DFT results

GaAlAs2 [P3m1] was studied in GW (G0W0 from LDA), where its computed electronic band gap equals 1.0 eV.

GePbC [P3m1] was studied in PBE, where its computed electronic band gap equals 0.0 eV.

Within PBE0@PBE, KNaAl2Te4 [I422] (+3% uniaxial strain along [001], other dimensions held) is found to have a computed electronic band gap of 2.8 eV.

Within r2SCAN, Ni₆CoFe₇ [P4/mmm, tetragonal] (+2.4% uniaxial strain parallel to [001]) is found to have a computed electronic band gap of 0.0 eV.

Within PBE+D3(BJ), Li4SnSiAs4 [Amm2] (on the lattice of Li4SnSiP4) is found to have a computed electronic band gap of 0.0 eV.

zincblende zinc selenide [F4̄3m, cubic] was studied in HSE06@PBE, where its computed electronic band gap equals 2.1 eV. As measured, it has a band gap of 2.69 eV (direct).

Within PBE+U, BeZn3S4 [P3m1] is found to have a computed electronic band gap of 3.1 eV.

Within r2SCAN, ScLa₃O₆ [Amm2, orthorhombic] is found to have a computed electronic band gap of 4.1 eV.

InPd₂Ni [F4̄3m, cubic] (under 6 GPa pressure) was studied in PBE, where its computed electronic band gap equals 0.0 eV.

Within r2SCAN+D3(BJ), a sheet of Bi2Te2Se (+0.8% biaxial strain in its plane) is found to have a computed electronic band gap of 1.1 eV.

h-BN [P63/mmc] (+0.5% biaxial strain in the (0001) plane) was studied in TPSS, where its computed electronic band gap equals 3.6 eV. When unstrained BN (hexagonal, P63/mmc) is measured, the band gap is 5.9 eV (direct).

Within HSE06, a free-standing 2D crystal of SnGeSSe is found to have a computed electronic band gap of 1.4 eV.

Ge₂SSe [Pmn2₁, orthorhombic] was studied in r2SCAN, where its computed electronic band gap equals 1.0 eV. In experiments on Ge2SSe (alloy, Pnma), the band gap is 1.38 eV (polarised absorption and photoreflectance).

GeSb₂Te₄ (GST124) [R3m, rhombohedral] was studied in HSEsol, where its computed electronic band gap equals 0.4 eV.

Within rSCAN, cubic perovskite LAO (+2% equibiaxial strain in (111), other strain components zero) is found to have a computed electronic band gap of 3.8 eV. Measurements on unstrained LaAlO3 (R-3c) find a band gap of 5.6 eV (single crystal, optical measurement).

Within PBE, ZnMgO₂ [Pmn2₁, orthorhombic] is found to have a computed electronic band gap of 1.8 eV. As measured, ZnMgO2 (alloy, P63mc) has a band gap of 4.5 eV (film).